Computed values

[LDA] RuTi2 (P4/mmm, #123): mean density of states in a window of roughly ±0.2 eV centred on EF = 0.913 states/eV per atom
[r2SCAN] Cu3FrS2 (P-3m1, #164): frequency of the lowest Γ-point optical mode (negative values denote imaginary frequencies) = 50.49 cm-1, ε∞ (isotropic average) = 4.721, directionally averaged long-wavelength refractive index = 2.173
[PBEsol] GaAl3In3SbAs6 (Cm, #8): compression modulus = 61 GPa
[B3PW91] Y3Sc2GaN6 (Cmmm), on the lattice of Y3Sc2InN6: computed direct band gap = 1.552 eV
[MACE-MPA-0 (machine-learned potential)] In3O4I (P4/mmm, #123): frequency of the lowest Γ-point optical mode (negative values denote imaginary frequencies) = -85.27 cm-1
[r2SCAN] SnSc (Cmcm, #63): ρ(300 K) = 26.5 micro-ohm cm
[LDA] Sc2S2Se (R-3m, #166): formation energy per atom = -1.91 eV atom⁻¹
[PBEsol] Cd2ZnC3N6 (C2/m, #12), ε_biax = +2% in the (010) plane: low-frequency dielectric constant = 18.6
[WC] Al2WNb3 (P4/mmm, #123): mean density of states in a window of roughly ±0.4 eV centred on EF = 0.764 states/eV per atom
[LDA] SrCa2Mg6N6 (P-31m) (remark: doubtful: it includes the strain energy of another functional's geometry): formation energy per atom = -1.07 eV atom⁻¹
[LDA] aurous iodide (AuI) (C2/m, #12): frequency of the lowest Γ-point optical mode (negative values denote imaginary frequencies) = 14.57 cm-1
[TM] MgZrIrIn (F-43m), -3% uniaxial strain along [110]: cell volume per atom = 17.6 A^3/atom
[TPSS] MgSiN2 (Cm): computed direct band gap = 2.596 eV [experimental value: MgSiN2 (Pna21): smallest direct gap 6.35 eV (film, optical transmittance)]
[PBEsol] InNiPtHf (F-43m, #216): compression modulus = 176 GPa
[PBEsol] wurtzite GaP (P63mc), at 0.5 GPa: low-frequency dielectric constant = 12.2 [experimental value: GaP (cubic, F-43m) at ambient pressure: static permittivity 11.1]
[r2SCAN] YLaMg (I4mm, #107), [110]–[001] shear strain: +1.12%: mean density of states in a window of roughly ±0.4 eV centred on EF = 1.150 states/eV per atom, ΔE vs. the undeformed cell = 0.414 meV/atom, shear component of the stress tensor = 0.383 GPa
[WC] Al2GaLa2Ge (P-6m2, #187), ε_biax = +1% in the (0001) plane: cell volume per atom = 23.7 A^3/atom
[r2SCAN] PtNiBr6 (R-3, #148) (remark: not the ground state; without LO-TO splitting): top zone-centre optical mode = 215 cm-1
[MACE-MPA-0 (machine-learned potential)] TiTaCr4 (F-43m), +2% biaxial strain in the (110) plane: ΔE vs. the undeformed cell = 9.048 meV/atom, mean in-plane stress σ∥ (positive = tensile) = 5.256 GPa
[MS2] L10 IrTa: mean density of states in a window of roughly ±0.2 eV centred on EF = 0.712 states/eV per atom, average electron speed at the Fermi level = 6.547 10⁵ m/s
[vdW-DF] ordered BCl0.5Br2.5 (Pm, #6) (remark: doubtful): harmonic average of the effective mass of holes over crystal directions = 2.696 m_0
[HSE06] MgCd2STe2 (Cm): computed direct band gap = 1.899 eV
[rMGGAC] Bi2ZnK2Cs2 (R-3m, #166): computed band gap = 1.34 eV
[HSE06] ZnPd3Ag2 (P4/mmm, #123): computed band gap = 0.00 eV
[r2SCAN] SrH4O2BrCl (Cm): θD from the mean sound velocity = 177.0 K
[LDA] AlSc4Mg3 (P4/mmm, #123): cell volume per atom = 21.0 A^3/atom
[HSE06] WTa2HfO10 (P4mm, #99), [110]–[001] shear strain: +5.4%: frequency of the lowest Γ-point optical mode (negative values denote imaginary frequencies) = 48.06 cm-1
[HSE06] TaMoVCrC2 (P4mm), -1% uniaxial strain along [110]: mean density of states in a window of roughly ±0.2 eV centred on EF = 0.414 states/eV per atom, ΔE vs. the undeformed cell = 2.148 meV/atom, uniaxial stress (+ tensile, − compressive) = -6.364 GPa
[PBEsol] ZnMg3Cd2Se6 (P1, #1): low-frequency dielectric constant = 8.8
[PET-OMat-S (machine-learned potential)] HgGeSb2 (R-3m): compression modulus = 54 GPa
[HSE06] Ga2Mo3VC2 (P3m1, #156): computed band gap = 0.00 eV
[EAM (force field)] alpha-wolfram, +0.5% uniaxial deformation along [111]: cell volume per atom = 15.5 A^3/atom [experimental value: unstrained W (Im-3m): volume 15.85 Å³/atom (diffraction)]